formula	symmetry	method	remark	result	measured
MoTe2O7	No. 14	r2SCAN	-	bandgap pressure coefficient αP -49.8 meV/GPa; calculated volumetric deformation potential of the energy gap 1.31 eV; calculated V(∂Eg^dir/∂V) 0.93 eV; K 26.3 GPa	-
AgCuIn2Te4	No. 121	r2SCAN+rVV10	-	bandgap pressure coefficient αP 57.6 meV/GPa; calculated volumetric deformation potential of the energy gap -2.81 eV; calculated V(∂Eg^dir/∂V) -2.81 eV; K 48.8 GPa	-
C11H10O3N2S	No. 8	r2SCAN+rVV10	-	bandgap pressure coefficient αP -52.8 meV/GPa; calculated volumetric deformation potential of the energy gap 0.75 eV; calculated V(∂Eg^dir/∂V) 0.78 eV; K 14.2 GPa	-
Bi4SnTe7	No. 164	r2SCAN+rVV10	-	bandgap pressure coefficient αP -118 meV/GPa; calculated volumetric deformation potential of the energy gap 3.45 eV; calculated V(∂Eg^dir/∂V) 3.45 eV; K 29.3 GPa	-
Sr3LaAs3	No. 198	r2SCAN+rVV10	-	bandgap pressure coefficient αP -46.7 meV/GPa; calculated volumetric deformation potential of the energy gap 2.12 eV; calculated V(∂Eg^dir/∂V) 2.12 eV; K 45.4 GPa	-
HfTaMoO6	No. 163	r2SCAN+U	-	bandgap pressure coefficient αP -12.7 meV/GPa; calculated volumetric deformation potential of the energy gap 2.22 eV; calculated V(∂Eg^dir/∂V) 1.92 eV; fractional change in magnetic moment per fractional change in volume 0.21; K 176 GPa	-
CoMn2SiO4	No. 8	r2SCAN+U	-	bandgap pressure coefficient αP 21.0 meV/GPa; calculated volumetric deformation potential of the energy gap -2.13 eV; calculated V(∂Eg^dir/∂V) -1.88 eV; fractional change in magnetic moment per fractional change in volume 0.08; K 102 GPa	-
Co3O2F4	No. 14	r2SCAN+U	-	bandgap pressure coefficient αP -17.3 meV/GPa; calculated volumetric deformation potential of the energy gap 2.40 eV; calculated V(∂Eg^dir/∂V) 2.49 eV; fractional change in magnetic moment per fractional change in volume 0.25; K 139 GPa	-
C2H10MoN2O10S2	C2/c	r2SCAN+U+rVV10	-	bandgap pressure coefficient αP -26.5 meV/GPa; calculated volumetric deformation potential of the energy gap 0.75 eV; calculated V(∂Eg^dir/∂V) 0.71 eV; K 28.2 GPa	-
Ba3Ag3InTe6	Cmc21	r2SCAN+rVV10	-	bandgap pressure coefficient αP -1.4 meV/GPa; calculated volumetric deformation potential of the energy gap 0.05 eV; calculated V(∂Eg^dir/∂V) 0.05 eV; K 33.6 GPa	-
Hf3Pd4Sb4	No. 121	r2SCAN	-	bandgap pressure coefficient αP 15.7 meV/GPa; calculated volumetric deformation potential of the energy gap -1.81 eV; calculated V(∂Eg^dir/∂V) -1.00 eV; K 115 GPa	-
ThGeO4	I41/amd	r2SCAN	-	bandgap pressure coefficient αP 18.6 meV/GPa; calculated volumetric deformation potential of the energy gap -3.09 eV; calculated V(∂Eg^dir/∂V) -4.06 eV; K 166 GPa	bulk modulus = 184 GPa (zircon, 300 K, high-pressure powder x-ray diffraction)
Sm3FeAlS7	No. 173	r2SCAN	4f levels left out; 4f moments left out	bandgap pressure coefficient αP -14.8 meV/GPa; calculated volumetric deformation potential of the energy gap 0.97 eV; calculated V(∂Eg^dir/∂V) 0.30 eV; fractional change in magnetic moment per fractional change in volume 0.15; K 65.7 GPa	-
NaPt2Se3	P63mc	r2SCAN	-	bandgap pressure coefficient αP -22.9 meV/GPa; calculated volumetric deformation potential of the energy gap 0.71 eV; calculated V(∂Eg^dir/∂V) 0.74 eV; K 31.2 GPa	-
LiSrFeF6	No. 14	r2SCAN+U	-	bandgap pressure coefficient αP -1.4 meV/GPa; calculated volumetric deformation potential of the energy gap 0.08 eV; calculated V(∂Eg^dir/∂V) 0.08 eV; fractional change in magnetic moment per fractional change in volume 0.00; K 56.9 GPa	-
C9H8AgN5O3S2	No. 4	r2SCAN+rVV10	-	bandgap pressure coefficient αP -31.1 meV/GPa; calculated volumetric deformation potential of the energy gap 0.49 eV; calculated V(∂Eg^dir/∂V) 1.00 eV; K 15.8 GPa	-